vdW-DF-cx predicts that ZnAuLu₂ in Pm, no. 6 (remark: doubtful: it includes the strain energy of another functional's geometry) has a formation enthalpy of -0.58 eV per atom.
rVV10 predicts that C₅Bi₄ in R3c, no. 161 has an elastic stiffness constant C33 of 39.45 GPa, an elastic stiffness constant C44 of 18.16 GPa and a polycrystalline Poisson's ratio ν (Hill average) of 0.377.
r2SCAN predicts that BSiAsN4 in R3 has a harmonic mean of the directional hole effective masses of 1.301 m_e.
HSE06 gives TlNiCoMn in F-43m, no. 216 an elastic stiffness constant C44 of 70.37 GPa, a largest local magnetic moment (spin contribution) of 4.239 μ_B, a polycrystalline Poisson's ratio ν (Hill average) of 0.291, a longitudinal acoustic velocity (polycrystalline average) of 3.854 km s⁻¹, a transverse wave speed cT in a polycrystalline solid of 2.091 km s⁻¹ and an elastic Debye temperature θD of 282.1 K.
PBEsol predicts that TaNbVN3 in P3 has an elastic stiffness constant C33 of 660.5 GPa, an elastic stiffness constant C44 of 176.4 GPa, a polycrystalline Poisson's ratio ν (Hill average) of 0.256, a longitudinal acoustic velocity (polycrystalline average) of 7.440 km s⁻¹, a transverse wave speed cT in a polycrystalline solid of 4.258 km s⁻¹ and an elastic Debye temperature θD of 643.7 K.
r2SCAN gives TcRbF₆ in Fm-3m, no. 225 (+2% biaxial strain in the (110) plane) (remark: without LO-TO splitting) a highest optical phonon frequency at Γ of 668 1/cm.
PET-OMat-S (machine-learned potential) predicts that Pd4SiGe in Imma has a formation enthalpy of -0.55 eV per atom.
r²SCAN+D3(BJ) predicts that CdBeGeSO₃ in P1, no. 1 (remark: doubtful: it includes the strain energy of another functional's geometry) has a formation enthalpy of -1.72 eV per atom.
rev-vdW-DF2 predicts that AgRhRu₄ in P-6m2, no. 187 has a computed band gap of 0.00 eV.
PBEsol predicts that TiNbCN in R3m, no. 160 has a lowest zone-center optical phonon frequency (negative if imaginary) of 184.1 1/cm.
CAM-B3LYP predicts that Ag₂BeBr₄ in I-42m, no. 121 has a computed band gap of 6.60 eV.
r²SCAN+D3(BJ) predicts that seleninyl fluoride in P2₁/m, no. 11 (at 3 GPa) (remark: without LO-TO splitting) has a highest optical phonon frequency at Γ of 1030 1/cm.
PBEsol predicts that zinc hexafluorosilicate in Fm-3m, no. 225 has an ε(0) of 5.7.
r2SCAN gives BAl₃SbAs₃ in P3m1, no. 156 a DOS within ~0.2 eV of EF of 0.060 states/eV per atom.
SOGGA predicts that Ca₂NaPO in P4/mmm, no. 123 has a harmonic mean of the directional hole effective masses of 0.216 m_e, a Hill-averaged shear modulus GH of 51.07 GPa, an E_VRH of 121.9 GPa, an elastic stiffness constant C11 of 148.1 GPa and an elastic stiffness constant C12 of 39.52 GPa.
PBEsol gives Be2Zn3S5 in R3m an ε(0) of 8.4.
PET-OMat-S (machine-learned potential) predicts that ZrS in P4/nmm (-0.8% biaxial strain in the (110) plane) has a volume of 17.8 A^3/atom. In the lab, unstrained ZrS (P4/nmm) shows a volume of 19.88 Å³/atom (diffraction).
PBEsol gives AgZnInSe3 in Cm a volume of 25.6 A^3/atom.
PBEsol predicts that Sr2Al3Zn in R-3m (remark: without LO-TO splitting) has a highest optical phonon frequency at Γ of 283 1/cm.
PBEsol predicts that Al₄GaInN₆ in Cm, no. 8 (remark: without LO-TO splitting) has a highest optical phonon frequency at Γ of 762 1/cm.
r2SCAN predicts that AgSiP in R3m has a computed smallest valence-to-conduction band gap at the same k-point of 1.319 eV.
rev-vdW-DF2 predicts that Hg₂AsI₂ in P-1, no. 2 (on the lattice of Hg2SbI2) has a computed smallest valence-to-conduction band gap at the same k-point of 1.903 eV.
PBEsol predicts that K4SiGeP4 in I222 (-2% uniaxial strain along [001]) has an ε(0) of 10.9.
PET-OMat-S (machine-learned potential) predicts that CuCo₂Y₂ in Immm, no. 71 has a bulk modulus B0 of 92 GPa.